Calculated properties

PBE+D3(BJ) run on trigonal Te (space group P3₁21, #152), (112̄0) in-plane biaxial strain of +1.5%, no out-of-plane cell relaxation (remark: without LO-TO splitting) finished: highest zone-center phonon frequency = 124 cm-1; vs measured: unstrained Te (trigonal, P3121): highest zone-centre phonon = 140 cm⁻¹ (300 K, Raman scattering)
DFT-PBEsol run on FeVSi₂ (space group P2₁, #4) finished: calculated band gap = 0.00 eV
DFT-PBEsol run on Li₂PdO₂ (space group Immm, #71), under uniaxial strain of -2.25% in the [010] direction finished: longest distance from Li to its first shell of neighbours = 2.047 Å, mean transverse strain = 0.450 %
optB88-vdW run on WMoS2Se2 (space group P-6m2), at 4 GPa finished: volume = 18.6 Å³/atom
SevenNet-0 (machine-learned potential) run on Ni3Sn-type MoRh₃ finished: volume = 14.5 Å³/atom; vs measured: volume = 14.02 Å³/atom (diffraction)
PBEsol+D3(BJ) run on HgZn2SeTe2 (space group P3m1) (remark: doubtful) finished: elastic constant C44 = 17.84 GPa, Poisson's ratio (Hill average) = 0.372, longitudinal speed of sound in a polycrystal = 3.453 km/s, transverse speed of sound in a polycrystal = 1.559 km/s, elastic Debye temperature = 173.0 K
DFT-r2SCAN run on LaCrGe₃ (space group P6₃/mmc, #194), under uniaxial strain of -1.5% in the [112̄0] direction finished: net magnetic moment = 0.37 μB/atom; vs measured: unstrained LaCrGe3 (hexagonal, P63/mmc): saturation moment per atom = 0.25 μB
PET-MAD-S 1.6 (machine-learned potential) run on PbWO₄ (space group I4₁/amd, #141) finished: volume = 17.3 Å³/atom; vs measured: PbWO4 (I41/a): volume = 14.81 Å³/atom (290 K, diffraction)
DFT-PBEsol run on GeSi₃O₈ (space group C2/m, #12), +0.75% (100) biaxial strain finished: volume = 8.3 Å³/atom
DFT-PBEsol run on Sr₄Fe₄O₁₁ (space group Cmmm, #65), uniaxial strain ∥ [001]: -3%, transverse dimensions constant finished: calculated band gap = 0.00 eV
DFT-PBE run on SnWO₅ (space group Pmn2₁, #31) finished: volume = 14.7 Å³/atom
PBE+D3(BJ) run on Br₂Cl₃F₃ (space group Cm, #8), under uniaxial strain of -2.4% in the [010] direction finished: longest distance from Br to its first shell of neighbours = 2.207 Å, mean transverse strain = 0.129 %